Crystal	Space group	System	measured	Functional	Atomic volume [Å³ per atom]
UCoGa5	P4/mmm, no. 123	biaxially strained by +1.5% in the (001) plane	unstrained UCoGa5 (P4/mmm): volume = 17.21 Å³/atom (diffraction)	r2SCAN+rVV10+SOC	16.9
Ca2PdZn2	Immm, no. 71	-	-	PET-OMat-S (machine-learned potential)	22.5
UAu2	Cmmm, no. 65	-	UAu2 (P-3m1): volume = 20.30 Å³/atom (diffraction)	r²SCAN	20.7
TaCo2	Fd-3m	+0.75% biaxial strain in the (001) plane	unstrained TaCo2 (Fd-3m): volume = 12.59 Å³/atom (diffraction)	PBEsol	12.3